Calculated properties

H2MnO2 (#12) | vdW-DF-C09 | mean atomic volume: 8.2 Å³ per atom; vs experiment: H2MnO2 (P-3m1): volume = 8.20 Å³/atom (300 K, diffraction)